Within N12, Al2 Mg1 Te4 (No. 82) (remark: without LO-TO splitting) is found to have an ω_max(Γ) of 331 cm⁻¹. Within DFT (LDA), indium(I) bromide (No. 225) (remark: without LO-TO splitting) is found to have an ω_max(Γ) of 66 cm⁻¹. Within r2SCAN+D3(BJ), 4H-tin disulfide (-1% biaxial strain parallel to (0001)) (remark: without LO-TO splitting) is found to have an ω_max(Γ) of 372 cm⁻¹. Measurements on unstrained SnS2 (P-3m1) find a highest zone-centre phonon of 339 cm⁻¹ (single crystal, room-temperature far-infrared reflectivity). Ag1 Au1 Ca1 In1 (No. 216) was studied in PET-OMAD-S (machine-learned potential) (remark: without LO-TO splitting), where its ω_max(Γ) equals 206 cm⁻¹.